Simulation summary

DFT-r2SCAN gives L12 Pd₃Fe (Pm3̄m) a volume of 14.4 Å³ per atom.

SevenNet-0 (machine-learned potential) predicts that Sc₃InN₄ (P4/mmm) has an elastic constant C44 of 105.4 GPa, a Poisson's ratio (Hill average) of 0.273, a longitudinal speed of sound in a polycrystal of 7.906 km/s, a transverse speed of sound in a polycrystal of 4.418 km/s and an elastic Debye temperature of 642.9 K.

When Mn3GaN (cubic, Pm-3m) is measured, the ordered moment is 2.34 μB (for Mn, 4.2 K). DFT-r2SCAN gives Mn3GaN (Pm-3m) (spins ferromagnetic) a density of states within about 0.4 eV of the Fermi level of 0.845 states/eV per atom, a spin polarisation near the Fermi level of -22.42 % and a largest spin moment on one atom of 2.642 μB.

PBE+rVV10L predicts that MgInTe₂I (P2/m) (on the lattice of MgInSe2I) has a density of states within about 0.2 eV of the Fermi level of 0.220 states/eV per atom.

HSE06@PBE gives Mg₂CdZnO₄ (P3m1) (P3m1 order with 40% unlike pairs) a theoretical band gap of 2.34 eV.

In experiments on unstrained CdTiO3 (phase not stated), the band gap is 2.8 eV. B3LYP predicts that cadmium titanate (CdTiO₃) (R3c) (on the lattice of CdZrO3) has a theoretical band gap of 4.35 eV.

r2SCAN+D3(BJ)-ATM gives Li₅NCl₂ (R3̄m) (-0.75% uniaxial strain along [1-100]) a volume of 13.1 Å³ per atom.

DFT (LDA) predicts that TaWSi₂ (Pmmm) (at 3 GPa) has a density of states within about 0.2 eV of the Fermi level of 0.494 states/eV per atom and a mean Fermi velocity of 6.951 10⁵ m/s.

PET-OMat-S (machine-learned potential) predicts that InBAl₂N₄ (Pm) has an energy of formation of -0.72 eV per atom.

rev-vdW-DF2 gives molybdenum trioxide-II (+0.5% uniaxial strain along [010]) an energy relative to the unstrained cell of 0.205 meV/atom and a uniaxial stress, positive in tension of 1.130 GPa.

HSE06@PBE predicts that Cs₂RbBiF₆ (Fm3̄m) (on the lattice of Cs2RbYF6) has a theoretical smallest direct gap of 6.305 eV.

In experiments on HfTiO4 (orthorhombic alpha-PbO2 type, disordered, Pbcn), the formation enthalpy is -2034 kJ/mol, or -3.513 eV/atom (powder, 298 K, oxide-melt solution calorimetry with tabulated oxide enthalpies). DFT-PBEsol gives hafnium titanate (HfTiO₄) (P4̄m2) an energy of formation of -3.30 eV per atom.

rev-vdW-DF2 gives TaNbW2Se8 (Pmm2) (+1.6% biaxial strain in the (010) plane, other dimensions held) a mean distance to the nearest neighbour of 2.583 Å, a shortest distance from Ta to its first shell of neighbours of 2.585 Å and a longest distance from Ta to its first shell of neighbours of 2.607 Å.

SevenNet-0 (machine-learned potential) gives PZT 50/50 (Pb₂ZrTiO₆) (Pmm2) (+1.5% biaxial strain in the (001) plane) a volume of 14.4 Å³ per atom.

DFT (LDA) gives IrSe2 (P-3m1) (-1.2% biaxial strain in the (0001) plane) a density of states at the Fermi level of 0.591 states/eV per atom, a mean Fermi velocity of 4.723 10⁵ m/s, an energy relative to the unstrained cell of 4.222 meV/atom and a mean in-plane stress, positive in tension of -2.853 GPa.

MACE-MPA-0 (machine-learned potential) predicts that InGa5As5Sb (P3m1) has a lowest optical phonon at the zone centre (negative if imaginary) of 29.51 cm⁻¹.